Calculated properties

When triclinic GdWO4Br (gadolinium bromotungstate) (P-1, no. 2) is calculated with a search for hops corrected in HSE06 (with a learned potential, which alone relaxed some or all structures), the HSE06 diffusion barrier for interstitial copper along the most favourable path is 0.545 eV.
We ran r²SCAN on hexagonal SrAg2Al3 (P6/mmm, no. 191) and found that its mass density is 5.27 g/cm^3, its E_hull (compound itself excluded from the hull) is -25 meV/atom, its cohesive energy (E_coh) is 3.35 eV atom⁻¹ and its DOS at the Fermi level is 0.26 per eV per atom.
When NiCuSb2 (Pmma) is calculated with r²SCAN, the cell volume per atom is 18.2 Å³ per atom. In the lab, NiCuSb2 (P-3m1) shows a volume of 18.26 Å³/atom (diffraction).
We ran RPBE on the (111) surface of Hf (Fm-3m) (slab: large) and found that its RPBE adsorption energy of S is -3.17 eV.
We ran r²SCAN on the trigonal Nb2W3Mo4 (10-11) surface (P-3m1, no. 164) and found that its electron work function is 3.76 eV.
When the cubic Ti4Cd2N (211) surface (Fd-3m, no. 227) is calculated with r²SCAN, the surface energy is 1.31 J/m^2.
We ran r2SCAN+U on rhombohedral Zn2MnGeO6 (R3, no. 146) and found that its modulus of rigidity is 63 GPa and its Young's modulus of elasticity is 171 GPa.
We ran r²SCAN on cubic Sr8Al7 (P213, no. 198) and found that its E_f is -0.25 eV atom⁻¹.
When monoclinic Sr2Si3 (P21/m, no. 11) is calculated with r²SCAN, the mass density is 3.44 g/cm^3, the E_hull (compound itself excluded from the hull) is 11 meV/atom, the cohesive energy (E_coh) is 3.98 eV atom⁻¹ and the DOS at the Fermi level is 0.30 per eV per atom. When Sr2Si3 (phase not stated) is measured, the density is 3.197 g/cm³ (X-ray).
When tetragonal SrCu4Au8 (I4/mmm, no. 139) is calculated with r²SCAN, the modulus of rigidity is 30 GPa and the Young's modulus of elasticity is 82 GPa.
When triclinic TiV2O4 (P-1, no. 2) (element: Li) is calculated with the filling of voids (a learned potential's choice of filling), the lithium uptake in atoms per formula unit is 1.
We ran r2SCAN+rVV10 on Tb5SiTe4 (I4/m) and found that its modulus of rigidity is 37 GPa and its Young's modulus of elasticity is 94 GPa.
We ran r2SCAN+D4 on HgAs2 (C2/m) and found that its cell volume per atom is 24.6 Å³ per atom.
We ran r²SCAN on L12 titanium trialuminide and found that its RMS Fermi velocity v_F,rms is 6.37 10⁵ m/s, its ω_p,a is 6.05 eV, its plasma frequency along the b axis is 6.05 eV and its c-axis plasma energy ħω_p is 6.05 eV.
When the (31-1) surface of Cr3Ir7 (C2/m) is calculated with r²SCAN, the surface energy is 3.00 J/m^2.
When the half-Heusler lanthanum platinum bismuthide (100) surface is calculated with r2SCAN+rVV10, the electron work function is 3.77 eV.